Gd3Cu4Sn4 (Immm): calculated and measured properties

### Volume
| source | value | notes |
|---|---|---|
| r²SCAN | 20.91 Å³/atom | calculated |
| lab | 20.82 Å³/atom | diffraction |